Computed values

| Compound | Symmetry | Functional | Volume per atom [Å³ per atom] | lab value |
|---|---|---|---|---|
| rhombohedral BiZnF6 | #148 | r2SCAN meta-GGA | 15 | - |
| Heusler MgNi2Sb | - | r2SCAN meta-GGA | 14 | volume 13.84 Å³/atom (diffraction) |
| rhombohedral RhIrZn2 | #166 | r2SCAN meta-GGA | 14 | - |
| hexagonal CsScS2 | #194 | r2SCAN+rVV10 | 25 | - |
| orthorhombic NiAsP | #31 | GGA-PBE | 15 | - |
| monoclinic N3S3Cl3 | #11 | r2SCAN+D4 | 21 | - |
| V4SnTe | I4mm | r2SCAN meta-GGA | 18 | - |
| Mn2FeNiSb2 | P-4m2 | r2SCAN meta-GGA | 18 | - |